DFT results

formula & symmetry & case & method & remark & result & lab value \\
\hline
tetragonal BaNi$_{2}$As$_{2}$ & - & uniaxial strain ∥ [001]: +2% & PBEsol & - & density of states at the Fermi level 0.796 states/eV per atom & - \\
L12 PtCu$_{3}$ & - & - & PBE & - & elastic constant C44 82.29 GPa; Poisson's ratio (Hill average) 0.352; longitudinal speed of sound in a polycrystal 4.426 km/s; transverse speed of sound in a polycrystal 2.115 km/s; elastic Debye temperature 301.4 K & - \\
SrLaZnSbO$_{6}$ & F$\bar{4}$3m & - & PBEsol+U & - & lowest optical phonon at the zone centre (negative if imaginary) -222.6 cm⁻¹ & - \\
SrCePdO$_{4}$ & I4mm & - & SevenNet-l3i5 (machine-learned potential) & - & lowest optical phonon at the zone centre (negative if imaginary) -138.3 cm⁻¹ & - \\
ordered Ba$_{0.5}$Sr$_{0.5}$Zr$_{0.5}$Ti$_{0.5}$O$_{3}$ & Pmm2 & - & LDA & - & volume 13.1 Å³ per atom & - \\
InGa$_{2}$As$_{3}$ & Cm & - & PBE & - & lattice constant a 15.51 Å; lattice constant b 4.163 Å; lattice constant c 9.951 Å; density 5.146 g/cm³; mean distance to the nearest neighbour 2.524 Å; β of the conventional cell 105.9 ° & - \\
CaInAs & P6$_{3}$/mmc & with the lattice vectors of CaAgAs & LDA & doubtful & density of states within about 0.2 eV of the Fermi level 0.484 states/eV per atom & - \\
InAl3N4 & Cm & on the lattice of GaAl3N4 & SCAN & - & electron effective mass 0.29 electron masses & - \\
CaHfS3 & P3m1 & on the lattice of SrHfS3 & PBE & - & calculated band gap 1.22 eV & - \\
ordered Ge$_{0.5}$Si$_{0.5}$O$_{2}$ & P2$_{1}$ & - & PBE & - & hole mass (harmonic mean over directions) 2.551 m_e & - \\
YInAl$_{2}$N$_{4}$ & C2/m & - & PBEsol & - & bulk modulus 203 GPa & - \\
CaB$_{2}$PtO$_{6}$ & R$\bar{3}$ & +0.5% biaxial strain parallel to (10$\bar{1}$0) & PBE & doubtful & hole mass (harmonic mean over directions) 2.337 m_e & - \\
MnFePtNi & Pmmm & uniaxial strain ∥ [100]: +2.4% & r2SCAN & - & density of states within about 0.2 eV of the Fermi level 0.542 states/eV per atom; mean Fermi velocity 4.681 10⁵ m/s; spin polarisation near the Fermi level -39.72 %; largest spin moment on one atom 3.827 μB & - \\
Sc$_{2}$SrSnO$_{6}$ & R3 & - & MACE-MPA-0 (machine-learned potential) & - & bulk modulus 133 GPa & - \\
IrRh & P4/mmm & -1.5% biaxial strain parallel to (001) & PET-OMAD-S (machine-learned potential) & - & energy relative to the unstrained cell 12.97 meV/atom; mean in-plane stress, positive in tension -10.03 GPa & - \\
BVO$_{4}$ & I$\bar{4}$ & uniaxial strain ∥ [110]: -0.8% & vdW-DF & doubtful & hole mass (harmonic mean over directions) 2.888 m_e & - \\
Sr2TiIrS6 & I4/m & at 6 GPa & PBEsol & - & density of states within about 0.2 eV of the Fermi level 0.399 states/eV per atom & - \\
ordered CuAl$_{0.5}$Ga$_{0.5}$O$_{2}$ & P$\bar{3}$m1 & - & PBE & - & formation energy -1.66 eV per atom & - \\
CuAu-ordered Ga$_{0.5}$Al$_{0.5}$As & - & +2% [001] uniaxial strain, lateral dimensions fixed & GFN1-xTB (tight binding) & - & energy relative to the unstrained cell 2.399 meV/atom; uniaxial stress, positive in tension 1.658 GPa & - \\
Sb$_{3}$As & R$\bar{3}$m & - & LDA & - & volume 27.6 Å³ per atom & - \\
delta-MoN & P63mc & +2% uniaxial strain along [0001] & PBE & - & mean transverse strain -0.579 % & - \\
ordered Ga$_{0.5}$Al$_{0.5}$P$_{0.25}$As$_{0.75}$ & Cm & uniaxial strain ∥ [100]: +2% & r2SCAN & doubtful & electron effective mass 0.11 electron masses & - \\
BaAl2ZrO6 & P4/mmm & - & PW91 & - & calculated smallest direct gap 2.127 eV & - \\
HfNbSi & Pnma & - & MACE-MPA-0 (machine-learned potential) & - & shear modulus (Hill average) 92.38 GPa; Young's modulus (Hill average) 234.4 GPa; Poisson's ratio (Hill average) 0.269; longitudinal speed of sound in a polycrystal 5.570 km/s; transverse speed of sound in a polycrystal 3.132 km/s; elastic Debye temperature 398.9 K & - \\
PbZnSeTe & P3m1 & - & PET-MAD-S 1.6 (machine-learned potential) & - & elastic constant C11 51.07 GPa; elastic constant C12 23.16 GPa; elastic constant C13 22.16 GPa; elastic constant C33 45.42 GPa; elastic constant C44 -2.71 GPa & - \\
ordered Ga$_{0.5}$In$_{0.5}$Sb & C2/m & - & SevenNet-0 (machine-learned potential) & - & shear modulus (Hill average) 13.07 GPa; Young's modulus (Hill average) 35.29 GPa; Poisson's ratio (Hill average) 0.350; longitudinal speed of sound in a polycrystal 2.894 km/s; transverse speed of sound in a polycrystal 1.390 km/s; elastic Debye temperature 156.5 K & - \\
LaCoAl$_{4}$ & Pmma & uniaxial strain ∥ [001]: -1.6% & CHGNet 0.3.0 (machine-learned potential) & - & energy relative to the unstrained cell 0.545 meV/atom; uniaxial stress, positive in tension -0.526 GPa & - \\
ordered Sn$_{0.5}$Si$_{0.5}$O$_{2}$ & F$\bar{4}$3m & - & PBE & - & electron effective mass 0.46 electron masses & - \\
RuHfSr$_{2}$O$_{6}$ & P4/mbm & - & PBE & - & density of states within about 0.4 eV of the Fermi level 0.261 states/eV per atom; spin polarisation near the Fermi level -46.27 %; largest spin moment on one atom 1.395 μB; energy relative to the I4/m order 8.059 meV/atom & - \\
ordered In$_{0.5}$Ga$_{0.5}$P & P3m1 & - & HSE06 & - & calculated smallest direct gap 1.505 eV & In0.5Ga0.5P (alloy, F-43m): band gap = 1.9 eV (295 K) \\
CrVO$_{3}$ & R32 & +2% biaxial strain parallel to (0001) & WC & - & largest spin moment on one atom 2.251 μB & - \\
Ge2O3 & P21/c & - & PBE & - & formation energy -1.33 eV per atom & - \\